compound, symmetry, observed, functional, result
C9H12O5, #4, -, HSE, calculated bandgap 6.3 eV
HfRhPdCu, #47, -, r²SCAN, Hf 5d orbital occupancy per atom 2.9; centroid of the occupied Hf 5d PDOS (E_F = 0) -4.04 eV; Rh 4d orbital occupancy per atom 8.4; centroid of the occupied Rh 4d PDOS (E_F = 0) -3.40 eV; Pd 4d orbital occupancy per atom 9.2; centroid of the occupied Pd 4d PDOS (E_F = 0) -4.38 eV
h-MgO, #194, "MgO (Fm-3m): refractive index 1.74 (at 589 nm), refractive index 1.715 (at 1529.52 nm, 296.45 K)", r2SCAN shifted to the HSE06 gap, real part of the refractive index at 589 nm with the electric field perpendicular to c 1.66; refractive index at 589 nm for light polarized along c 1.65
TiPd9Sn2, #123, -, r²SCAN, Ti 3d orbital occupancy per atom 2.6; centroid of the occupied Ti 3d PDOS (E_F = 0) -2.68 eV; Pd 4d orbital occupancy per atom 9.3; centroid of the occupied Pd 4d PDOS (E_F = 0) -3.07 eV; Sn 5s orbital occupancy per atom 1.4; centroid of the occupied Sn 5s PDOS (E_F = 0) -7.77 eV
Li3Sc3ZrSe8, R-3m, -, r²SCAN, heat of formation -1.8 eV atom⁻¹
Rh2TiAl, #139, -, r²SCAN, imaginary part of the interband dielectric function at 3 eV 21; imaginary part of the interband dielectric function at 5 eV 11
Li2TaO3, #70, -, r2SCAN shifted to the HSE06 gap, calculated absorption onset energy minus bandgap 0.30 eV; direct absorption onset at α = 10 μm⁻¹ 2.12 eV; direct optical absorption coefficient α at λ = 589 nm 7.1 per μm; photovoltaic efficiency limit of a 0.5 μm film from direct optical transitions 20.5 %
PrPdP, #194, -, r²SCAN, real part of the relative permittivity at 633 nm 3.9; ε″(633 nm) 17
rhombohedral BaCN2, -, "BaCN2 (tetragonal, I4/mcm): bulk modulus 69 GPa (powder, 300 K, high-pressure synchrotron X-ray diffraction in diamond anvil cell)", r²SCAN, calculated a_V (lowest direct gap) 0.42 eV; hydrostatic bulk modulus 33.1 GPa
Pr3Si2S8Br, C2/c, -, r²SCAN, mean atoms-in-molecules (AIM) basin volume for Pr 19.8 Å^3; mean atoms-in-molecules (AIM) basin volume for Si 5.2 Å^3; mean atoms-in-molecules (AIM) basin volume for S 28.2 Å^3; mean atoms-in-molecules (AIM) basin volume for Br 38.1 Å^3
SrSnSb2, #140, -, r2SCAN+rVV10, mean imaginary part of the interband dielectric function from 800 to 2500 nm 6.6
CaScOsO6, P-31c, -, r²SCAN, Os spin moment magnitude (with SOC) 0.43 μ_B; total spin moment M_spin with spin–orbit coupling (SOC) 0.92 μB per formula unit